Task: estimate the MACE-MPA-0 (machine-learned potential) result for trigonal strontium lead hafnium oxide (Sr3PbHf2O9) (P-3m1) (remark: without LO-TO splitting).
Answer: highest Γ-point phonon frequency 789 cm-1

Task: estimate the SevenNet-0 (machine-learned potential) result for TiRuCN (R3m) (remark: without LO-TO splitting).
Answer: highest Γ-point phonon frequency 526 cm-1

Q: What does MACE-MPA-0 (machine-learned potential) give for rhombohedral Mg4 S1 Te3 (R3m) (remark: without LO-TO splitting)?
A: The highest Γ-point phonon frequency is 343 cm-1.

Task: estimate the MACE-MPA-0 (machine-learned potential) result for orthorhombic cesium gold telluride (CsAuTe) (Cmcm) (remark: without LO-TO splitting).
Answer: highest Γ-point phonon frequency 200 cm-1

Task: estimate the MACE-MPA-0 (machine-learned potential) result for Ba2TiRuO6 (P4/mmm) (remark: without LO-TO splitting).
Answer: highest Γ-point phonon frequency 561 cm-1

Task: estimate the PET-OMat-S (machine-learned potential) result for orthorhombic Ca2Pt2Al intermetallic (Immm) (remark: without LO-TO splitting).
Answer: highest Γ-point phonon frequency 339 cm-1

Task: estimate the PET-OMat-S (machine-learned potential) result for tetragonal barium hafnium selenide (Ba3Hf2Se7) (I4/mmm) (remark: without LO-TO splitting).
Answer: highest Γ-point phonon frequency 214 cm-1

Q: What does PET-OMat-S (machine-learned potential) give for monoclinic titanium zirconium molybdenum carbide (Ti2ZrMoC4) (C2/m) (remark: without LO-TO splitting)?
A: The highest Γ-point phonon frequency is 696 cm-1.

Q: What does PET-OMat-S (machine-learned potential) give for rhombohedral Ni2ZnSn4 intermetallic (R-3m) (remark: without LO-TO splitting)?
A: The highest Γ-point phonon frequency is 202 cm-1.

In experiments on C1 Cl1 N1 (Pmmn) at ambient pressure, the highest zone-centre phonon is 2210 cm⁻¹ (polycrystal, 78 K, Raman).
Task: estimate the rVV10 result for orthorhombic C1 Cl1 N1 (Pmmn) (under 1.5 GPa pressure) (remark: without LO-TO splitting).
Answer: highest Γ-point phonon frequency 2183 cm-1

Q: What does EAM (force field) give for Co4Fe (R-3m) (remark: without LO-TO splitting)?
A: The highest Γ-point phonon frequency is 295 cm-1.

Task: estimate the SevenNet-0 (machine-learned potential) result for Y2Pd12BiP (I4/mmm) (remark: without LO-TO splitting).
Answer: highest Γ-point phonon frequency 235 cm-1

Q: What does PET-OMat-S (machine-learned potential) give for monoclinic scandium sulfide (Sc3S4) (C2/m) (remark: without LO-TO splitting)?
A: The highest Γ-point phonon frequency is 335 cm-1.

Task: estimate the CHGNet 0.3.0 (machine-learned potential) result for FeGeO3 (Cmcm) (remark: without LO-TO splitting).
Answer: highest Γ-point phonon frequency 605 cm-1

Task: estimate the PET-OMat-S (machine-learned potential) result for cubic Hf15Ru intermetallic (Pm-3m) (remark: without LO-TO splitting).
Answer: highest Γ-point phonon frequency 147 cm-1

Q: What does PET-OMat-S (machine-learned potential) give for cubic LuNiZn4 intermetallic (F-43m) (remark: without LO-TO splitting)?
A: The highest Γ-point phonon frequency is 300 cm-1.

Q: What does DFT (PBEsol) give for trigonal magnesium cadmium telluride (MgCd2Te3) (P3m1) (remark: without LO-TO splitting)?
A: The highest Γ-point phonon frequency is 256 cm-1.

Task: estimate the MACE-MPA-0 (machine-learned potential) result for CdCo7O8 (P3m1) (remark: not the ground state; without LO-TO splitting).
Answer: highest Γ-point phonon frequency 530 cm-1

Q: What does rVV10 give for orthorhombic C4H6N2S2Pb (Pmmn) (remark: without LO-TO splitting)?
A: The highest Γ-point phonon frequency is 3127 cm-1.

Q: What does PET-OMat-S (machine-learned potential) give for FePt2Ga (P4/mmm) (remark: without LO-TO splitting)?
A: The highest Γ-point phonon frequency is 206 cm-1.

Task: estimate the HSE06+D3(BJ) result for triclinic C19H15NO6S4 (P-1) (under 0.5 GPa pressure) (remark: doubtful: the cell isn't fully relaxed; without LO-TO splitting).
Answer: highest Γ-point phonon frequency 3239 cm-1

Task: estimate the DFT (PBEsol) result for orthorhombic Al1 As3 In4 Sb2 (Imm2) (remark: without LO-TO splitting).
Answer: highest Γ-point phonon frequency 320 cm-1

Q: What does SevenNet-l3i5 (machine-learned potential) give for orthorhombic barium manganese oxide (Ba3Mn2O7) (Imm2) (remark: doubtful; without LO-TO splitting)?
A: The highest Γ-point phonon frequency is 470 cm-1.

Q: What does vdW-DF give for monoclinic SnF4 (stannic fluoride) (C2/c) (under 4 GPa pressure) (remark: without LO-TO splitting)?
A: The highest Γ-point phonon frequency is 496 cm-1.

Q: What does SevenNet-0 (machine-learned potential) give for tetragonal BaCe4Y4 intermetallic (I4/mmm) (remark: doubtful: it relaxed to a cell whose proportions differ from the given one's by over 8%; without LO-TO splitting)?
A: The highest Γ-point phonon frequency is 117 cm-1.

Task: estimate the PET-OMat-S (machine-learned potential) result for tetragonal zirconium lithium germanide (ZrLiGe) (I4/mmm) (remark: without LO-TO splitting).
Answer: highest Γ-point phonon frequency 402 cm-1

Task: estimate the SevenNet-0 (machine-learned potential) result for rhombohedral vanadium rhodium gallium telluride (V3RhGaTe8) (R3m) (remark: without LO-TO splitting).
Answer: highest Γ-point phonon frequency 230 cm-1

Task: estimate the DFT (PBEsol) result for GaAsO3 (R3m) (remark: without LO-TO splitting).
Answer: highest Γ-point phonon frequency 747 cm-1

Q: What does Stillinger-Weber (force field) give for trigonal Cd3 S4 Se4 Zn5 (P3m1) (remark: without LO-TO splitting)?
A: The highest Γ-point phonon frequency is 444 cm-1.

Task: estimate the SG4 result for monoclinic copper mercury aluminum selenide (CuHgAlSe3) (Cm) (remark: without LO-TO splitting).
Answer: highest Γ-point phonon frequency 366 cm-1

Task: estimate the CAM-B3LYP result for tetragonal Se1 Te4 Zn5 (I-4m2) (remark: without LO-TO splitting).
Answer: highest Γ-point phonon frequency 216 cm-1

Task: estimate the MACE-MPA-0+D3(BJ) (machine-learned potential) result for cubic tin arsenide (Sn3As4) (P-43m) (remark: without LO-TO splitting).
Answer: highest Γ-point phonon frequency 210 cm-1